Simulation summary

When substitutional Mg on the In site (Mg_In) (next to 2 As and 2 Sb) in ordered In0.5Al0.5As0.25Sb0.75 in Pmm2 (sublattice concentration 1/8) is calculated with MACE-MPA-0+D3(BJ) (machine-learned potential), the substitution energy is -0.39 eV.
We ran DFT-PBEsol on substitutional O on the N site (O_N) in N3 Nb1 Ta2 in P-6 (sublattice concentration 1/18) and found that its density of states within about 0.4 eV of the Fermi level is 0.174 states/eV per atom.
When Hf1 Se8 Sn3 in P2/m is calculated with DFT-PBE, the calculated band gap is 0.00 eV.
We ran DFT (LDA) on the Ga1 O4 P1 (110) surface in C2221 (d_slab = 4.8 Å) and found that its surface energy is 0.67 J/m2.
When the Al5 Ni2 (110) surface in C2/m (d_slab = 10.6 Å) is calculated with r2SCAN+rVV10 (remark: doubtful: it includes the strain energy of another functional's geometry), the surface energy is 1.68 J/m2.
We ran DFT-PBEsol on neutral Mo on the Se site (Mo_Se) (site 3 of 3) in Mo1 Nb1 S1 Se3 in P3m1 (supercell size: 24 atoms, reference: pure elements) (remark: doubtful: it includes the strain energy of another functional's geometry) and found that its formation energy is 3.63 eV.
We ran PET-MAD-S 1.6 (machine-learned potential) on Sn3PbGe4Si4 in P1 and found that its shear modulus (Hill average) is 30.89 GPa, its Young's modulus (Hill average) is 78.73 GPa, its highest zone-centre vibration of the computed cell is 448.2 cm⁻¹, its energy of mixing from SnGeSi and PbGeSi in the Ima2 structure is 5.512 meV/atom, its Poisson's ratio (Hill average) is 0.274 and its longitudinal speed of sound in a polycrystal is 4.382 km/s.
We ran DFT-PBEsol on the Ag1 Al2 Cu1 (110) surface in Pmmm (d_slab = 10.2 Å) and found that its density of states within about 0.2 eV of the Fermi level is 0.374 states/eV per atom.
We ran DFT-PBE on the (100) surface of SrPbZrTiO6 in I-4 (11.4 Å film) and found that its electron affinity is 3.28 eV.
When the (100) surface of GeSiN2O in P21 (19.2 Å film) is calculated with PBE+D3(BJ), the ionization energy is 6.80 eV.
When ordered Cd0.25Zn0.75O in Amm2 is calculated with HSE06@PBE, the calculated band gap is 1.88 eV. In the lab, Cd0.25Zn0.75O (alloy, P63mc) shows a band gap of 2.46 eV (film, near-band-edge luminescence).
When ordered Al0.25Ga0.75N in Cm is calculated with DFT-PBE, the lattice constant a is 11.77 Å, the lattice constant b is 3.196 Å, the lattice constant c is 5.533 Å, the density is 5.280 g/cm³, the mean distance to the nearest neighbour is 1.937 Å and the β of the conventional cell is 118.0 °.
We ran DFT-PBE on L21 Ni2MnIn and found that its lattice constant a is 6.054 Å, its density is 8.596 g/cm³, its mean distance to the nearest neighbour is 2.621 Å and its shortest distance between two atoms is 2.621 Å. In the lab, it shows a = 6.071 Å (L2_1, X-ray diffraction).
We ran DFT-PBE on the Fe1 S1 Te1 (010) surface in P21/c (d_slab = 8.9 Å) (remark: doubtful) and found that its density of states within about 0.2 eV of the Fermi level is 0.677 states/eV per atom.
When a neutral Al vacancy (V_Al) (site 1 of 2) in ordered Ga0.2Al0.8P in Imm2 (30-atom supercell) is calculated with DFT (LDA) (remark: doubtful), the net spin moment of the cell is 0.002 μB and the largest spin moment on one atom is 0.000 μB.
We ran DFT-r2SCAN on As substituting for Se in Sn2SeO3 in R-3m (1 in 4) and found that its substitution energy is 2.25 eV.